DFT results

We ran hybrid DFT (HSE06) on Rb2LiTeH in P4/mmm and found that its calculated E$_g$ (direct) is 2.296 eV.

When Nb$_3$Co$_4$Cu in No. 139 (using the Nb$_3$Ru$_4$Cu cell parameters) is calculated with DFT (PBEsol) (remark: without LO-TO splitting), the maximum zone-center phonon frequency (no LO-TO splitting) is 195 1/cm.

We ran DFT (PBEsol) on PdCuPO in No. 129 and found that its formation energy is -0.3 eV per atom.

When CdBe5S4Te2 in P3m1 is calculated with DFT (r2SCAN), the average volume per atom is 19 Å^3/atom.

We ran DFT (r2SCAN) on Ru5Ni in P-6m2 and found that its unit-cell parameter a is 2.689 Å, its lattice constant c is 12.55 Å, its crystal density is 11.92 g/cm3, its mean nearest-neighbor separation is 2.589 Å, its shortest Ru–neighbor distance in the first coordination shell is 2.559 Å and its longest Ru–X distance (X = first-shell neighbor) is 2.689 Å.

When Ti$_2$N$_2$S in No. 139 is calculated with SG4, the lowest zone-centre optic mode frequency (negative when imaginary) is 78.21 1/cm.

We ran rVV10 on ZrTiPtS6 in P3m1 (remark: without LO-TO splitting) and found that its maximum zone-center phonon frequency (no LO-TO splitting) is 347 1/cm.

We ran DFT (r2SCAN) on YAuZn$_2$Ge in No. 107 and found that its out-of-plane (c-axis) ρλ product is 27.45 10⁻¹⁶ Ω m².

When η-Mn$_3$N$_2$ (biaxially strained by +3% in the (001) plane) is calculated with r²SCAN+rVV10, the average volume per atom is 11 Å^3/atom.

We ran DFT (r2SCAN) on BaIrGe3 in I4mm and found that its out-of-plane (c-axis) ρλ product is 15.44 10⁻¹⁶ Ω m².

When tetragonal PtS is calculated with DFT (r2SCAN), the incompressibility is 145 GPa.

We ran DFT (LDA) on trigonal GeS2Se2Ti in P3m1, trigonal and found that its density of electronic states g(E) within roughly 0.4 eV on either side of the Fermi level is 0.304 states/eV per atom.

When delafossite CuGaO$_2$ in No. 166 (under 2.5 GPa) is calculated with DFT (PBEsol) (remark: without LO-TO splitting), the maximum zone-center phonon frequency (no LO-TO splitting) is 718 1/cm. When CuGaO2 (rhombohedral delafossite, R-3m) at ambient pressure is measured, the highest zone-centre phonon is 729 cm⁻¹ (Raman spectroscopy).

When KGeO6I in P312 is calculated with PBEsol0 (remark: without LO-TO splitting), the maximum zone-center phonon frequency (no LO-TO splitting) is 754 1/cm.

When fcc Zn is calculated with DFT (r2SCAN), the density of electronic states g(E) within roughly 0.2 eV on either side of the Fermi level is 0.303 states/eV per atom, the intraband plasma frequency ω$_p$ (isotropic average) is 11.67 eV and the directionally averaged resistivity–mean free path product is 5.951 10⁻¹⁶ Ω m². When Zn (P63/mmc) is measured, the plasma energy is 10.01 eV.

When RuNi3Si8 in Pm-3m (+2.4% biaxial strain in the (001) plane) is calculated with DFT (r2SCAN), the density of electronic states g(E) within roughly 0.4 eV on either side of the Fermi level is 0.224 states/eV per atom and the half-trace of the in-plane stress tensor (compression negative) is 4.014 GPa.

We ran hybrid DFT (HSE06) on Na$_2$YScTe$_4$ in No. 10 and found that its average volume per atom is 30 Å^3/atom.

When V$_2$Ir$_3$ in No. 71 (under 12 GPa) is calculated with hybrid DFT (HSE06), the density of electronic states g(E) within roughly 0.2 eV on either side of the Fermi level is 0.578 states/eV per atom.

We ran r²SCAN+D3(BJ) on PdSe$_2$Br$_2$Cl$_4$ in No. 2 (under 6 GPa) and found that its average volume per atom is 22 Å^3/atom.

We ran DFT (PBEsol) on Ag$_3$BiS$_4$ in No. 121 and found that its incompressibility is 63 GPa.

When LiGaSe$_2$ in No. 115 is calculated with PET-MAD-S 1.6+D3(BJ) (machine-learned potential), the G$_H$ is 20.21 GPa, the Hill-averaged Young's modulus is 52.30 GPa, the second-order elastic constant C$_{11}$ is 92.91 GPa, the second-order elastic constant C$_{12}$ is 10.97 GPa, the second-order elastic constant C$_{13}$ is 28.72 GPa and the second-order elastic constant C$_{33}$ is 59.78 GPa.

We ran DFT (PBEsol) on Ta$_2$Ti$_3$C$_2$N$_3$ in No. 156 and found that its formation energy is -1.0 eV per atom.

We ran r²SCAN+rVV10 on Li$_2$MgTiSe$_4$ in No. 10 and found that its calculated E$_g$ (direct) is 0.172 eV.

We ran hybrid DFT (HSE06) on RbAgBr$_2$ in No. 166 and found that its calculated E$_g$ (direct) is 3.668 eV.

We ran DFT (r2SCAN) on Y2CoCuC in P4/mmm and found that its average volume per atom is 17 Å^3/atom.

We ran vdW-DF-C09 on BaInSiH in No. 156 and found that its formation energy is -0.5 eV per atom.

We ran DFT (PBEsol) on Zr$_3$PbO$_8$ in No. 121 and found that its average volume per atom is 12 Å^3/atom.

We ran PET-OMAD-S+D3(BJ) (machine-learned potential) on AlB$_2$N$_2$P in No. 119 (uniaxial strain ∥ [110]: +1.5%) and found that its strain energy is 2.017 meV/atom and its applied uniaxial stress (σ > 0 for tension) is 4.524 GPa.

When K$_2$MgZn$_2$Se$_4$ in No. 12 is calculated with DFT (r2SCAN), the max. Γ phonon freq. (computed cell) is 279.5 1/cm.

When Li$_2$AuIn in No. 216 is calculated with HISS, the density of electronic states g(E) within roughly 0.2 eV on either side of the Fermi level is 0.262 states/eV per atom and the Fermi velocity averaged over the Fermi surface is 12.50 10⁵ m/s.

When ScTiZn4Al2 in P4/mmm is calculated with DFT (PBEsol) (remark: without LO-TO splitting), the maximum zone-center phonon frequency (no LO-TO splitting) is 291 1/cm.

We ran DFT (PBEsol) on Cd$_2$Mg$_2$SSe$_3$ in No. 156 (remark: without LO-TO splitting) and found that its maximum zone-center phonon frequency (no LO-TO splitting) is 349 1/cm.